cubic cobalt monoxide (space group Fm-3m, cubic) by PBEsol (remark: not the ground state; without LO-TO splitting) -> top optical phonon 189 cm⁻¹ [experiment: highest zone-centre phonon 335.7 cm⁻¹ (rocksalt, paramagnetic, single crystal, 295 K, infrared reflectivity)]
MgAg (space group Pm-3m, cubic), using the MgPd cell parameters by PBE (remark: without LO-TO splitting) -> top optical phonon 252 cm⁻¹
PtFeNi₂ (space group R3m, rhombohedral) by PET-OMat-S (machine-learned potential) (remark: without LO-TO splitting) -> top optical phonon 273 cm⁻¹
LiBSiO₄ (space group I-4, tetragonal) by r2SCAN (remark: without LO-TO splitting) -> top optical phonon 1003 cm⁻¹
rock-salt barium sulphide, +1.5% equibiaxial strain in (001), other strain components zero by PBEsol (remark: without LO-TO splitting) -> top optical phonon 151 cm⁻¹ [experiment: unstrained BaS (Fm-3m): highest zone-centre phonon 150 cm⁻¹ (infrared reflection TO mode)]
ordered Mg₀.₅Zn₀.₅O (space group P-4m2, tetragonal), (001) plane strained biaxially by -2% by PBE (remark: without LO-TO splitting) -> top optical phonon 531 cm⁻¹
ordered Al₁.₅Ga₀.₅O₃ (space group Cm, monoclinic), (010) plane strained biaxially by +4.5% by PBE (remark: without LO-TO splitting) -> top optical phonon 731 cm⁻¹
RhAl3 (space group Pm-3m) by WC (remark: without LO-TO splitting) -> top optical phonon 364 cm⁻¹